Computed values

[HISS] cubic BaZn in #221: N(E) within ~0.2 eV of E_F = 0.698 states/eV per atom, average Fermi velocity = 6.410 10⁵ m/s
[MACE-MPA-0 (machine-learned potential)] cubic MgHfPtZn in #216: lowest ω_opt(Γ) (< 0 if imaginary) = 88.30 1/cm
[PET-OMAD-S (machine-learned potential)] cubic PtCu₃ in #221, under 3 GPa pressure (remark: without LO-TO splitting): top zone-centre optical mode = 243 1/cm
[vdW-DF] rhombohedral MoS₂ in #166: lowest ω_opt(Γ) (< 0 if imaginary) = 180.7 1/cm
[TPSSh] Mg3CdSe4 in Cmmm: computed E_gap = 1.59 eV
[r²SCAN+D3(BJ)] ZnTe in P-3m1: Tr(κ_L)/3 at 300 K = 5.588 W/m·K, lattice contribution to the thermal conductivity normal to the c axis at 300 K = 7.768 W/m·K, phonon thermal conductivity along the c-axis at 300 K = 1.227 W/m·K, directionally averaged lattice thermal conductivity at 300 K without isotope scattering = 5.688 W/m·K [expt.: ZnTe (F-43m): thermal conductivity 18 W/(m K) (300 K)]
[DFT-LDA] rhombohedral Si₅Ge₃Sn₂ in #160: E_f = 0.09 eV/atom
[DD-PBE0] trigonal CdZnS₂ in #156, biaxial ε_∥ = +2%, (0001) plane: computed E_gap = 2.52 eV
[r²SCAN] Hf2BSe in P63/mmc: N(E) within ~0.2 eV of E_F = 0.376 states/eV per atom
[r²SCAN] LuTi2TaO8 in I-4m2: volume per atom = 12.2 Å^3/atom
[DFT-LDA] monoclinic In₂Ga₂PSb₃ in #8, under 3 GPa pressure: volume per atom = 27.0 Å^3/atom
[GGA-PBEsol] cubic LiMgZrAu in #216: conduction-band effective mass = 0.36 m_0